| Crystal | Symmetry | Method | Remark | Volume per atom [Å³/atom] | measured |
|---|---|---|---|---|---|
| C10H12As2O4 | P-1 | r2SCAN+D3(BJ) | - | 10.7 | - |
| zinc tungsten sulfide (ZnWS4) | C2/c, no. 15 | rev-vdW-DF2 | - | 21.8 | - |
| intermetallic Ta5Ga3 | I4/mcm, no. 140 | DFT-r2SCAN | - | 16.6 | - |
| iridium copper sulfide (IrCuS4) | Cmmm, no. 65 | r2SCAN+rVV10 | - | 17.6 | - |
| CrMnPt4Al2 | P4mm | PET-OMat-S (machine-learned potential) | - | 14.7 | - |
| NiBr2 (nickel bromide) | Pa-3, no. 205 | DFT-HSE06 | not the ground state; doubtful | 20.0 | NiBr2 (R-3m): volume 24.21 Å³/atom (diffraction) |
| hafnium indium nitride (Hf2InN) | R3m, no. 160 | DFT-PBEsol | - | 16.4 | - |
| NaBaHfNbO6 | F-43m, no. 216 | MACE-MPA-0 (machine-learned potential) | - | 13.9 | - |